First-principles data

[PBEsol] hcp Li (space group P63/mmc), +3% uniaxial strain along [0001]: basal-plane resistivity due to electron-phonon scattering at 300 K = 9.338 μΩ-cm, c-axis resistivity due to electron-phonon scattering at 300 K = 10.29 μΩ-cm, λe-ph = 0.348, mean free path le of conduction electrons at 300 K = 10.85 nm [expt.: unstrained Li (Im-3m): resistivity 8.55 μΩ cm (DC); unstrained Li (phase not stated): electron–phonon coupling constant 0.41 (empirical, from tunnelling, Tc and specific heat)]
[r2SCAN] γ-H2V (space group Fm-3m, No. 225), -1% (001) biaxial strain: basal-plane resistivity due to electron-phonon scattering at 300 K = 14.46 μΩ-cm, c-axis resistivity due to electron-phonon scattering at 300 K = 12.89 μΩ-cm, λe-ph = 0.353, mean free path le of conduction electrons at 300 K = 5.186 nm
[r2SCAN] TaNbSi (space group P3m1): basal-plane resistivity due to electron-phonon scattering at 300 K = 18.36 μΩ-cm, c-axis resistivity due to electron-phonon scattering at 300 K = 28.70 μΩ-cm, λe-ph = 0.439, mean free path le of conduction electrons at 300 K = 7.797 nm
[r2SCAN] hcp Y (space group P63/mmc): basal-plane resistivity due to electron-phonon scattering at 300 K = 90.09 μΩ-cm, c-axis resistivity due to electron-phonon scattering at 300 K = 36.84 μΩ-cm, λe-ph = 0.714, mean free path le of conduction electrons at 300 K = 1.972 nm [expt.: resistivity 72.5 μΩ cm (in the basal plane, 295 K, handbook value), resistivity 35.5 μΩ cm (along c, 295 K, handbook value), electron–phonon coupling constant 0.3 (α)]